Simulation summary

Within r2SCAN+rVV10, InLiBr<sub>2</sub> (Pnma, orthorhombic) is found to have a principal EFG component V<sub>zz</sub> at the Li site of 0.04 ×10²¹ V/m², an asymmetry parameter η of the Li EFG tensor of 0.90, a Li quadrupolar coupling constant C<sub>Q</sub> (absolute value) of 0.038 MHz, a highest Li NQR frequency of 0.022 MHz, a principal EFG component V<sub>zz</sub> at the In site of 3.44 ×10²¹ V/m² and an asymmetry parameter η of the In EFG tensor of 0.27.

Na3Ca2ZrO6 (C2/m) was studied in r²SCAN, where its shortest Zr–O bond length equals 2.12 Å, its shortest Ca–O bond length equals 2.34 Å and its shortest Na–O bond length equals 2.41 Å.

Within r²SCAN, Co<sub>5</sub>FeTi<sub>4</sub> (P4/mmm, tetragonal) is found to have a formation energy from the elements of -0.4 eV/atom.

Ni<sub>2</sub>NbTe<sub>2</sub>Se (P2<sub>1</sub>/m, monoclinic) was studied in r2SCAN+rVV10, where its formation energy from the elements equals -0.5 eV/atom.

Within r2SCAN+rVV10, RuRb<sub>2</sub>Br<sub>6</sub> (Fm-3m, cubic) is found to have a magnetic moment per atom of 0.2 Bohr magnetons per atom.

C10H13ClN4O (Cc) was studied in r2SCAN+rVV10, where its number of 2p electrons per carbon atom in filled states equals 2.7, its centroid of the occupied C 2p PDOS (E<sub>VBM</sub> = 0) equals -5.19 eV, its number of 1s electrons per hydrogen atom in filled states equals 0.7, its centroid of the occupied H 1s PDOS (E<sub>VBM</sub> = 0) equals -5.33 eV, its number of 2p electrons per oxygen atom in filled states equals 4.6 and its centroid of the occupied O 2p PDOS (E<sub>VBM</sub> = 0) equals -3.30 eV.

Li2EuGeO2S2 (C2) was studied in r2SCAN shifted to the HSE06 gap, where its refractive index at 589 nm for light polarized at 10° to a equals 2.05, its refractive index at 589 nm for light polarized along b equals 2.11 and its refractive index (589 nm, nearly ⊥ ab plane) equals 2.13.

RbKGa3 (I4/mmm) was studied in r²SCAN, where its VB1–VB2 splitting equals 0.50 eV.

Within r²SCAN, WTi (Fd-3m, cubic) is found to have a mean Ti spin magnetic moment including the spin polarization it induces of 0.83 μ_B.

Ag<sub>5</sub>Te<sub>6</sub> (C2/m, monoclinic) was studied in r2SCAN+rVV10, where its reflection dip wavelength λ<sub>dip</sub> equals 400 nm and its minimum reflectance of the dip equals 9 %.

Within r²SCAN, NpCu<sub>2</sub>Sr<sub>2</sub>S<sub>5</sub> (C2/m, monoclinic) is found to have an average Bader volume of Sr of 18.7 Å³, an average Bader volume of Cu of 13.2 Å³, an average Bader volume of Np of 18.7 Å³ and an average Bader volume of S of 26.9 Å³.

Zn<sub>3</sub>Pd<sub>2</sub>Hf (P6/mmm, hexagonal) was studied in r²SCAN, where its Pd quadrupolar coupling constant C<sub>Q</sub> (absolute value) equals 16.9 MHz, its highest Pd NQR frequency equals 5.08 MHz, its principal EFG component V<sub>zz</sub> at the Zn site equals 5.69 ×10²¹ V/m², its asymmetry parameter η of the Zn EFG tensor equals 0.80, its Zn quadrupolar coupling constant C<sub>Q</sub> (absolute value) equals 16.8 MHz and its highest Zn NQR frequency equals 4.58 MHz.

Within r2SCAN + spin-orbit coupling, ScPSe3S (P-1) is found to have a valence-band spin-splitting energy of 0.00 meV, a spin-splitting coefficient α<sub>VB</sub> of 0.00 eV Å, a spin-orbit-induced spin splitting in the conduction band of 0.00 meV and a linear spin-splitting coefficient of the conduction band of 0.00 eV Å.

Within r2SCAN+rVV10, HgAs<sub>2</sub>Cl<sub>6</sub> (C2/c, monoclinic) is found to have a principal EFG component V<sub>zz</sub> at the As site of -16.8 ×10²¹ V/m², an asymmetry parameter η of the As EFG tensor of 0.19, an As quadrupolar coupling constant C<sub>Q</sub> (absolute value) of 126 MHz and a highest As NQR frequency of 63.4 MHz.

Within r2SCAN + spin-orbit coupling, Sr2CaWO6 (Fm-3m) is found to have a r2SCAN band gap with spin-orbit coupling of 3.25 eV. Experimentally, Sr2CaWO6 (P21/c) has a band gap of 3.6 eV (powder, diffuse reflectance).

In<sub>8</sub>Au<sub>3</sub>Sr<sub>3</sub> (Immm, orthorhombic) was studied in r²SCAN, where its ε<sub>2</sub> at 3 eV excluding the intraband (Drude) term equals 11 and its ε<sub>2</sub> at 5 eV excluding the intraband (Drude) term equals 4.0.

FeMoTi<sub>2</sub> (P4/mmm, tetragonal) was studied in r²SCAN, where its unscreened plasma energy of the conduction electrons equals 4.85 eV, its minimum unscreened plasma energy over polarizations equals 2.64 eV, its first (lowest) plasmon energy equals 11.76 eV, its plasmonic FOM (−Re ε/Im ε) at 633 nm equals 0.07, its total solar absorptance of an opaque surface equals 36 % and its T<sub>lum</sub> (film thickness 10 nm) equals 21 %.

Pt<sub>7</sub>ScLa<sub>2</sub>P<sub>3</sub> (I-4m2, tetragonal) was studied in r²SCAN, where its ρλ product along the least favorable axis equals 63.3 ×10⁻¹⁶ Ω m².

Tm2O2Se (P-3m1) was studied in HSE06 (remark: 4f levels left out), where its theoretical band-gap energy equals 3.1 eV.

Within r²SCAN, CuNi<sub>2</sub> (P-3m1, trigonal) is found to have a T<sub>lum</sub> (film thickness 10 nm) of 24 %, a width of the energy range where the principal components of Re ε differ in sign of 0.00 eV and a ⟨ε<sub>2</sub>^inter⟩ (800–2500 nm) of 33.

Ni<sub>2</sub>ZnO<sub>4</sub> (I4<sub>1</sub>/amd, tetragonal) was studied in r2SCAN+U, where its incompressibility equals 182 GPa.

Hf<sub>8</sub>Sb<sub>2</sub>As (C2/m, monoclinic) was studied in r²SCAN, where its volume equals 22 Å^3/atom.

Within r2SCAN+rVV10 shifted to the HSE06 gap, PoSeS (P21/m) is found to have a long-wavelength limit of the optical refractive index n<sub>∞</sub> of 4.00, an electronic dielectric constant of 16.0, a real refractive index (589 nm) of 5.49, a birefringence Δn at long wavelengths of 0.451, a birefringence value (Δn) at λ = 589 nm of 1.425 and a photon energy hν at the 1 per micron onset of direct absorption of 1.43 eV.

Within r2SCAN+rVV10, Bi<sub>2</sub>Se<sub>3</sub> (C2/m, monoclinic) is found to have an E_above_hull of 33 meV atom⁻¹, a cohesive energy of the solid of 3.05 eV/atom, a calculated density of 7.31 g cm⁻³ and a formation energy E<sub>f</sub> calculated with spin–orbit coupling (SOC) of -0.306 eV/atom. Measurements on Bi2Se3 (R-3m) find a cohesive energy of 2.62 eV per atom (heats of formation), a density of 7.51 g/cm³ (298 K) and a formation enthalpy of -139.95 kJ/mol.